First-principles data

DFT (r2SCAN) predicts that CaAl2SiSn [P3m1] has a bulk resistivity at room temperature of 68.0 uOhm cm. PET-MAD-S 1.6 (machine-learned potential) gives CsScS2 [P63/mmc] a shear modulus (VRH average) of 28.16 GPa, an isotropic Young's modulus in the Voigt–Reuss–Hill (VRH) scheme of 71.05 GPa, an elastic modulus C11 of 87.00 GPa, an elastic modulus C12 of 31.48 GPa, an elastic modulus C13 of 25.25 GPa and an elastic modulus C33 of 110.6 GPa. M05-2X gives LiCdInSe3 [Cm] ((001) plane strained biaxially by +1.2%) a calculated lowest direct band-gap energy E_dir of 4.287 eV. DFT (r2SCAN) gives Y2LaCu [P4mm] a basal-plane ρλ of 10.37 10⁻¹⁶ Ω m² and a (ρλ)_c of 24.79 10⁻¹⁶ Ω m². r2SCAN+SOC predicts that TiZrBi [I4/mmm] has a density of states within about 0.2 eV of the Fermi energy of 1.054 states/eV per atom. hybrid DFT (HSE06) gives Zr4CuSnC2 [P-6m2] a density of states within about 0.2 eV of the Fermi energy of 0.538 states/eV per atom. AM05 predicts that Sr2AuNi2 [Immm] has a calculated band-gap energy of 0.00 eV. SevenNet-0 (machine-learned potential) predicts that TiTaC [P21/m] has a ΔEf of -0.70 eV/atom. DD-RSH-CAM predicts that cotunnite-type PbBr2 has a calculated lowest direct band-gap energy E_dir of 4.599 eV. When it is measured, the optical gap is 3.97 eV (8 K, polarized reflectance). HISS predicts that rhombohedral LaAlO3 [R-3c] (-1.5% biaxial strain in the (0001) plane) has a calculated band-gap energy of 5.94 eV. When unstrained LaAlO3 (R-3c) is measured, the band gap is 5.6 eV (single crystal, optical measurement). DFT (r2SCAN) predicts that TaNb2SiC4 [P3m1] has a calculated band-gap energy of 0.00 eV. DFT (r2SCAN) predicts that Nb2PdSi2 [Immm] (+0.75% uniaxial strain along [100]) has a longest center-to-vertex distance in the Nb coordination polyhedron of 3.322 angstrom and a mean strain normal to the load axis of -0.238 %. r2SCAN+D3(BJ) predicts that ordered ReS1.25Se0.75 [P3m1] (with the lattice vectors of W4S5Se3) (remark: doubtful: the cell isn't fully relaxed) has a density of states within about 0.4 eV of the Fermi energy of 0.680 states/eV per atom, a spin polarisation of the electronic states near the Fermi level of 40.06 % and a maximum atom-resolved spin moment of 0.648 μB. r2SCAN+SOC predicts that BaAg2As2 [I4/mmm] has a volume per atom of 23.5 Å³ per atom. In the lab, it shows a volume of 23.02 Å³/atom (295 K, diffraction). DFT (PBEsol) gives InNiCu2Sn8 [I4/mmm] a density of states within about 0.4 eV of the Fermi energy of 0.473 states/eV per atom. rev-vdW-DF2 predicts that ordered In0.5Ga0.5S [R3m] has a ΔEf of -0.64 eV/atom.